Simulation summary

Within r2SCAN + spin-orbit coupling, orthorhombic LaF₃ (lanthanum fluoride) (space group Pnma) is found to have a r2SCAN gap with the coupling of 7.10 eV. In experiments on LaF3 (P-3c1), the band gap is 9.7 eV.
cubic Sm₃Sb₅O₁₂ (space group I4̄3m) was studied in r²SCAN, where its volume equals 16.4 Å³/atom. In the lab, it shows a volume of 16.80 Å³/atom (diffraction).
monoclinic NiPd₆Pt₂ (space group C2/m) was studied in r²SCAN, where its energy of formation equals -0.01 eV/atom.
Within r²SCAN, monoclinic Pd₆PtBi₂ (space group C2/m) is found to have a colour CIELAB (L*) of 81, a colour CIELAB (a*) of 1, a colour CIELAB (b*) of 3 and a colour CIELAB (C*) of 4.
Within r2SCAN+U, monoclinic Zn₂MnPuO₆ (space group C2/c) is found to have an energy above hull of 176 meV/atom and a density of 7.03 g/cm³.
hexagonal NbPd₃ (space group P6₃/mmc) was studied in r²SCAN, where its states at the Fermi level per eV per atom of its element (Nb 4d) equals 1.29 and its states at the Fermi level per eV per atom of its element (Pd 4d) equals 0.20.
tetragonal LaNiPdAs₂ (space group P4/nmm) was studied in r²SCAN, where its mean Bader basin volume (La) equals 20.7 Å³, its mean Bader basin volume (Ni) equals 13.1 Å³, its mean Bader basin volume (Pd) equals 18.2 Å³ and its mean Bader basin volume (As) equals 19.6 Å³.
hexagonal EuAgP (space group P6₃/mmc) was studied in r²SCAN, where its mean Bader charge (Eu) equals 1.39 e, its mean Bader charge (Ag) equals -0.21 e and its mean Bader charge (P) equals -1.19 e.
Within r2SCAN+U+rVV10, Cs2AgVBr6 (space group Fm-3m) is found to have a net moment of 0.00 μB/atom.
monoclinic Sc₆SiAs₂Se₃ (space group C2/m) was studied in r²SCAN, where its mean Bader basin volume (Sc) equals 11.3 Å³, its mean Bader basin volume (Si) equals 29.9 Å³, its mean Bader basin volume (As) equals 29.8 Å³ and its mean Bader basin volume (Se) equals 29.8 Å³.
monoclinic CsK₂CrF₆ (space group P2₁/c) was studied in r2SCAN+U, where its electrons per atom (filled shells, F 2p) equals 5.7 and its band centre from the valence band top (filled shells, F 2p) equals -3.31 eV.
Within r²SCAN, orthorhombic Y₂ScMg (space group Imm2) is found to have a mean Bader basin volume (Y) of 25.0 Å³, a mean Bader basin volume (Sc) of 27.5 Å³ and a mean Bader basin volume (Mg) of 32.5 Å³.
Within r2SCAN+rVV10, monoclinic C₂H₁₄N₂O₆P₂ (space group P2₁/c) is found to have an electrons per atom (filled shells, O 2p) of 5.0, a band centre from the valence band top (filled shells, O 2p) of -2.30 eV, an electrons per atom (filled shells, N 2p) of 3.9 and a band centre from the valence band top (filled shells, N 2p) of -6.28 eV.
Within HSE06, Pb8Cd(BO3)6 (space group R-3) is found to have a calculated band gap of 4.04 eV.
monoclinic RhAuAl₂ (space group Cm) was studied in r²SCAN, where its states at Fermi level with spin-orbit coupling equals 0.29 per eV per atom.
Within HSE06, monoclinic Ba₂YTaO₆ (barium yttrium tantalate) (space group C2/m) is found to have a calculated least direct gap of 5.08 eV, a calculated band gap with spin-orbit coupling of 5.02 eV and a calculated least direct gap with spin-orbit coupling of 5.02 eV. In experiments on Ba2YTaO6 (Fm-3m), the band gap is 4.6 eV (powder, diffuse reflectance).